Simulation summary

Formula & Symmetry & Case & Functional & Remark & Result & lab value \\
\hline
diamond-cubic Ge & - & - & PBE & doubtful & electronic DOS in a window of about ±0.2 eV centered on the Fermi energy 0.028 states/eV per atom & - \\
tetragonal SrTl & P4/mmm, #123 & K_Sr, doped at 1 in 16, biaxially strained by +2.4% in the (001) plane & PBEsol & - & electronic DOS in a window of about ±0.4 eV centered on the Fermi energy 0.585 states/eV per atom & - \\
hexagonal BaAu5 & P6/mmm, #191 & - & r2SCAN & - & density 13.37 g/cm^3; mean nearest-neighbor separation 2.896 Å; a-axis length 4.679 Å; cell length c 7.351 Å; average bond length from Au to its 7 closest atoms 2.918 Å & a = 5.69, c = 4.542 Å (diffraction) \\
tetragonal Zn2BVAs4 & I-4, #82 & - & PET-OMAD-S (machine-learned potential) & without LO-TO splitting & maximum zone-center phonon frequency (no LO-TO splitting) 569 1/cm & - \\
tetragonal CdF2 & I4/mmm, #139 & O_F, 6.25% O doping, -1.2% biaxial strain in the (001) plane & r2SCAN+rVV10 & - & net magnetic moment of the simulation cell (spin only) 1 Bohr magnetons; largest atomic spin magnetic moment 0.646 Bohr magnetons & - \\
triclinic LaYTa2O8 & P1, #1 & - & PBE & - & direction-averaged hole mass mh (harmonic mean) 2.137 m_e & - \\
monoclinic SiGeAs2O & P2_1, #4 & - & MACE-MPA-0 (machine-learned potential) & - & transverse elastic wave velocity in the polycrystal 2.373 km/s; Debye temperature derived from elastic moduli 279.1 K & - \\
MgZnO2 & P-4m2 & - & PBE & - & a-axis length 3.284 Å; cell length c 4.551 Å & - \\